Calculated properties

## NiFe (space group P4/nmm, tetragonal)
PBEsol results
magnetic moment: 1.46 μB per atom
measured: Fe0.5Ni0.5 (alloy, Fm-3m): saturation moment per atom = 1.56 μB (single crystal, 300 K, disordered, volume magnetization)

## Mn6In2N (space group P4/mmm, tetragonal)
r2SCAN results
magnetic moment: 2.38 μB per atom

## Pd3RhNi (space group Cm)
LDA results
magnetic moment: 0.32 μB per atom

## Co13Ir3 (space group P4/mmm)
PBEsol results
remark: doubtful: it relaxed to a cell whose proportions differ from the given one's by over 8%
magnetic moment: 1.51 μB per atom

## Bi3MnFeSb3O14 (space group R-3m, rhombohedral)
HSE06 results
remark: not the ground state
magnetic moment: 0.41 μB per atom

## MoRhNi2 (space group P4/mmm, tetragonal)
r²SCAN+SOC results
magnetic moment: 0.25 μB per atom

## Co3Al2Si (space group P4/mmm, tetragonal), spins alternating (110) planes
r2SCAN results
magnetic moment: 0.00 μB per atom

## Fe4Ni (space group I4/m, tetragonal)
OFR2 results
magnetic moment: 2.22 μB per atom
measured: Fe0.8Ni0.2 (alloy): saturation moment per atom = 2.22 μB

## Yb2NiPdSb2 (space group P-4m2)
mBEEF results
remark: 4f moments left out
magnetic moment: 0.00 μB per atom

## Co2Sn (space group P63/mmc, hexagonal)
LDA results
magnetic moment: 0.43 μB per atom
measured: saturation moment per atom = 0.2667 μB (polycrystal, 10 K, magnetometry)

## GdRhGa (space group Cmcm, orthorhombic)
PBEsol results
magnetic moment: 2.40 μB per atom

## CoPt3Pd4 (space group C2/m, monoclinic)
r2SCAN results
magnetic moment: 0.56 μB per atom

## Ti2MnPt2CuIn2 (space group P-4m2, tetragonal)
PBEsol results
magnetic moment: 0.24 μB per atom

## GdPd2Ga3 (space group P6/mmm, hexagonal)
rVV10+U results
magnetic moment: 1.20 μB per atom

## HfMn3Ga8 (space group P3m1, trigonal), at 1.5 GPa
r2SCAN results
magnetic moment: 0.92 μB per atom

## CoAu7 (space group I4/mmm, tetragonal)
PBEsol results
magnetic moment: 0.00 μB per atom

## C10H2CuF12O4 (space group P-1, triclinic), at 4 GPa
optB86b-vdW results
magnetic moment: 0.03 μB per atom

## U3O8 (space group Cmmm, orthorhombic), started as C222
PBEsol results
magnetic moment: 0.18 μB per atom

## TlFeF6 (space group R-3, rhombohedral)
B3PW91 results
magnetic moment: 0.62 μB per atom

## Sc2MnGeO6 (space group R3, rhombohedral)
PBEsol results
magnetic moment: 0.50 μB per atom

## Ti3MnPt12 (space group Im-3m, cubic)
r2SCAN results
magnetic moment: 0.33 μB per atom

## CsUTiTe5 (space group Pmma, orthorhombic)
HSE06 results
magnetic moment: 0.25 μB per atom

## WFeCo4Al2 (space group R-3m)
r2SCAN results
magnetic moment: 1.00 μB per atom

## V3S3Se2Te (space group P3m1, trigonal)
optPBE-vdW results
magnetic moment: 0.27 μB per atom

## FeMg6Ge2 (space group P-62m), -4.5% biaxial strain in the (11-20) plane, other dimensions held
BEEF-vdW results
magnetic moment: 0.17 μB per atom

## MnNiZn4Cd2 (space group P4/mmm, tetragonal)
vdW-DF-cx results
magnetic moment: 0.39 μB per atom

## CoNi2 (space group C2/m, monoclinic), -3% uniaxial strain along [010], other dimensions held
vdW-DF2 results
magnetic moment: 0.91 μB per atom

## ScCoC (space group P42/mmc), spins ferromagnetic
r2SCAN results
remark: doubtful
magnetic moment: 0.35 μB per atom

## Mn4Fe2AlGa (space group Pmmm, orthorhombic)
vdW-DF-cx results
magnetic moment: 1.36 μB per atom

## Mn3Cr5Fe3Si5 (space group R3m, rhombohedral), +3% biaxial strain in the (0001) plane
r²SCAN+rVV10 results
remark: doubtful
magnetic moment: 1.43 μB per atom

## Co3Ni5 (space group P4/mmm), on the lattice of Co3Cu5
LDA results
magnetic moment: 1.02 μB per atom

## MnNiAl2 (space group P4/mmm, tetragonal)
r²SCAN+rVV10 results
magnetic moment: 0.69 μB per atom
measured: Ni0.5Mn0.5Al (alloy, Pm-3m): saturation moment per atom = 0.385 μB (4 K, vibrating sample magnetometry)